Calculated properties

1. Li2Mo2O5(SeO3)2 in Pmn21, No. 31: vdW-DF-cx lattice constant a 8.284 Å, b 16.712 Å, unit-cell parameter c 19.288 Å
2. Co2Al5 in P63/mmc, No. 194: OFR2 volume 13 A^3/atom [lab value: volume = 13.67 Å³/atom (diffraction)]
3. Na2Te in Fm-3m, No. 225: r2SCANh volume 32 A^3/atom [lab value: volume = 32.42 Å³/atom (diffraction)]
4. K3SmGa3B12S12I in P6322, No. 182, geometry: r2SCAN: TASK (remark: 4f levels left out) calculated Eg^dir 3.40 eV [lab value: optical gap = 2.35 eV (diffuse reflectance)]
5. NaClO3 in P213, No. 198: HSEsol calculated band gap Eg 7.6 eV
6. CaI2 in P-3m1, on the r2SCAN+rVV10 structure: r2SCAN+rVV10 with independent particles and HSE06's gap, where absorption reaches 1 per μm (remark: by direct transitions alone, 0.65 eV above the indirect gap) calculated optical gap 5.21 eV [lab value: band gap = 6.0 eV]
7. Co3Al2Si3O12 garnet: PBE0 (remark: in its own antiferromagnetic order) magnetization M 0.0 Bohr magnetons per atom
8. half-Heusler MnNiSb: PBE+D3 longitudinal sound velocity 4.98 km/s, shear wave velocity 2.62 km/s, θ_Debye 342 K [lab value: Debye temperature = 312 K (bulk value, inelastic neutron scattering)]
9. rocksalt AgBr: DFT-HSE06 volume 25 A^3/atom [lab value: volume = 24.04 Å³/atom (diffraction)]
10. aragonite CaCO3 in Pnma: HSEsol calculated band gap Eg 6.2 eV
11. orthorhombic CaZrO3 in Pnma: r2SCAN0 bulk modulus 172 GPa [lab value: bulk modulus = 154 GPa (GdFeO3-type perovskite, isothermal, from high-pressure compression)]
12. CsCl-type GdRh: r2SCAN+D4 lattice constant a 3.434 Å [lab value: a = 3.44 Å (CsCl type)]